{"formula": "rock salt MgO", "experiment": "volume 9.34 Å³/atom (296 K, diffraction)", "xc": "MACE-MPA-0 (machine-learned potential)", "average volume per atom [Å³ per atom]": 9.6}
{"formula": "K6NbSbSe8", "sg": "R3", "xc": "GGA-PBE", "theoretical bandgap [eV]": 1.49}
{"formula": "BiAgAsCl", "sg": "R3m", "case": "two-dimensional crystal, number of layers: 4", "xc": "PET-MAD-S 1.6+D3(BJ) (machine-learned potential)", "cleaving energy [J m-2]": 0.78}
{"formula": "SnHfSeSTe2", "case": "two-dimensional crystal", "xc": "GGA-PBE", "average nearest-neighbour interatomic distance [Å]": 2.711, "geometric thickness (center to center of the outermost atoms) [Å]": 3.757, "unit cell dimension a [Å]": 7.674, "b [Å]": 13.72, "mean interatomic distance between selenium and its 3 nearest neighbouring atoms [Å]": 2.736, "mean interatomic distance between sulfur and its 3 nearest neighbouring atoms [Å]": 2.625}
{"formula": "PtPdTe4", "sg": "P21/c", "xc": "GGA-PBEsol", "theoretical bandgap [eV]": 0.00}
{"formula": "MnP-type ZrTe", "sg": "Pnma", "case": "(001) surface, 10.5 Å film", "xc": "GGA-PBEsol", "theoretical bandgap [eV]": 0.00}
{"formula": "Ti2BaAs2O", "sg": "P4/mmm", "xc": "GGA-PBEsol", "DOS near E_F (about ±0.4 eV) [states/eV per atom]": 0.594}
{"formula": "ordered Cu2Sb0.25As0.75", "sg": "Amm2", "case": "Sn replacing As (site 1 of 2), sublattice concentration 1/6", "xc": "SevenNet-l3i5 (machine-learned potential)", "substitution energy [eV]": 0.00}